Compound & Space group & System & Theory & Volume [Å³/atom] & expt. \\
\hline
copper monoselenide & P4/nmm, No. 129 & +2.4% biaxial strain in the (001) plane & PBE+D3(BJ) & 18 & unstrained CuSe (P63/mmc): volume 19.31 Å³/atom (diffraction) \\
ordered Sn0.625Ge0.375 & Cm, No. 8 & Cm order with 38% unlike pairs & MACE-MPA-0 (machine-learned potential) & 31 & - \\
fluorite-type Al2Cu & Fm-3m & - & MS2 & 16 & Al2Cu (I4/mcm): volume 14.96 Å³/atom (diffraction) \\
InGa5P3As3 & P3m1, No. 156 & at 4.5 GPa & PET-OMat-S+D3(BJ) (machine-learned potential) & 21 & - \\
Tl4PbI6 & Pbam, No. 55 & - & DFT-PBE & 43 & volume 39.36 Å³/atom (diffraction) \\
AgGaOS & P3m1, No. 156 & at 7.5 GPa & DFT-PBEsol & 15 & - \\
PbMgS2 & Cm, No. 8 & - & rev-vdW-DF2 & 24 & - \\
Mn2InAsO6 & Cmcm, No. 63 & - & PBE+U & 15 & - \\